DFT results

Crystal & Symmetry & Case & Functional & Remark & Result & experiment \\
\hline
CSi$_{3}$ & P$\bar{4}$m2 & - & GGA-PBE & - & lattice parameter along the a axis 3.440 Å; unit cell dimension c 5.028 Å; density 2.687 g/cc; mean nearest-neighbor separation 2.068 Å; shortest Si–X distance (X in the first shell) 1.997 Å; d$_{max}$ from Si to its first coordination shell 2.282 Å & - \\
HfS3 & P21/m & - & PET-OMat-S+D3(BJ) (machine-learned potential) & - & compression modulus 43 GPa & - \\
C$_{4}$Co$_{4}$Dy & P4$_{2}$/n & - & GGA-PBE & - & E$_{f}$ 0.1 eV atom⁻¹ & - \\
Ge$_{2}$NbSi$_{2}$Ti$_{3}$ & Pmmm & pressure: 7.5 GPa & GGA-PBEsol & - & atomic volume 14 Å³/atom & - \\
GaInSb$_{2}$ & Cm & R3m-type ordering & GGA-PBEsol & - & E − E(P1 ordering) 8.739 meV per atom & - \\
MoSe$_{2}$ (molybdenum diselenide) & - & free-standing 2D crystal & GGA-PBEsol & - & E$_{f}$ -0.7 eV atom⁻¹ & - \\
BiCuOSe & P4/nmm & - & r²SCAN & - & atomic volume 17 Å³/atom & - \\
KLaO$_{6}$Ti$_{2}$ & P4/mmm & - & GGA-PBE & - & atomic volume 12 Å³/atom & - \\
LiNbO$_{3}$ (lithium niobate) & C2/m & +0.8% uniaxial strain parallel to [100] & GGA-PBEsol & - & atomic volume 12 Å³/atom & unstrained LiNbO3 (R3c): volume 10.62 Å³/atom (300 K, diffraction) \\
Ag2PdPbO4 & I-4m2 & on the lattice of Ag2PdSnO4 & AM05 & - & electronic DOS in a window of about ±0.2 eV centered on the Fermi energy 0.420 states/eV per atom & - \\
C$_{5}$Sn$_{3}$ & P$\bar{4}$3m & - & GGA-PBEsol & - & E$_{f}$ 1.1 eV atom⁻¹ & - \\
calcite lutetium borate & - & biaxial ε$_{∥}$ = -2%, (0001) plane & PBE+D3(BJ) & - & CBM effective mass 0.50 m0 & - \\
Tl$_{3}$AsSe$_{3}$ (thallium arsenic selenide) & R3m & - & LDA (VWN) & - & theoretical lowest direct band-gap energy E$_{dir}$ 0.280 eV & band gap 1.3 eV \\
Ag$_{2}$Mg & Fd$\bar{3}$m & - & rVV10 & - & electronic DOS in a window of about ±0.2 eV centered on the Fermi energy 0.389 states/eV per atom; G$_{H}$ 21.24 GPa; E$_{VRH}$ 57.91 GPa; stiffness matrix element C11 87.93 GPa; stiffness matrix element C12 61.70 GPa; stiffness matrix element C44 29.35 GPa & - \\
Al$_{2}$C$_{2}$Hf$_{3}$Ti & P3m1 & - & GGA-PBEsol & - & theoretical bandgap 0.0 eV & - \\
HfO$_{8}$TiV$_{2}$ & Pm & (010)-plane biaxial strain: +2.4%, cell clamped out of plane & GGA-PBE & - & magnetic moment per atom 0.2 μB/atom & - \\
β-cobalt aluminide & - & - & r2SCAN+rVV10 & - & compression modulus 203 GPa & bulk modulus 162 GPa \\
auricupride (AuCu$_{3}$) & - & +3% strain along [001], no Poisson relaxation & CHGNet 0.3.0 (machine-learned potential) & - & E$_{strain}$ 5.649 meV per atom; σ$_{uniaxial}$ (tensile > 0) 4.369 GPa & - \\
h-boron nitride & P6$_{3}$/mmc & biaxial ε$_{∥}$ = -1.2%, (0001) plane & rev-vdW-DF2 & - & lattice parameter along the a axis 2.480 Å; unit cell dimension c 6.535 Å; density 2.368 g/cc; mean nearest-neighbor separation 1.432 Å; shortest N–X distance (X in the first shell) 1.432 Å; d$_{max}$ from N to its first coordination shell 1.432 Å & unstrained BN (hexagonal, P63/mmc): a = 2.5, c = 6.66 Å (298 K); unstrained BN (layered, graphite-like, P63/mmc): density 2.25 g/cm³ \\
wurtzite gallium arsenide & P6$_{3}$mc & -1.6% uniaxial strain parallel to [1$\bar{1}$00] & GGA-PBEsol & - & mean transverse strain ε$_{trans}$ 0.386 % & - \\
CdHgS$_{4}$Zn$_{2}$ & P1 & P1 ordered phase, 58% dissimilar pairs & GGA-PBEsol & - & CBM effective mass 0.11 m0 & - \\
AsClO$_{4}$Y$_{4}$ & P2/m & +0.5% uniaxial strain parallel to [010] & LDA & - & theoretical bandgap 0.8 eV & - \\
Cl$_{4}$P$_{4}$W$_{6}$Y & P$\bar{1}$ & -0.8% uniaxial strain parallel to [010] & GGA-PBE & - & lattice parameter along the a axis 6.557 Å; cell parameter along the b axis 6.512 Å; unit cell dimension c 6.597 Å; density 8.623 g/cc; mean nearest-neighbor separation 2.484 Å; shortest W–X distance (X in the first shell) 2.448 Å & - \\
AlGaN$_{3}$Sc & Imm2 & - & BLYP & doubtful: it includes the strain energy of another functional's geometry & E$_{f}$ -0.9 eV atom⁻¹ & - \\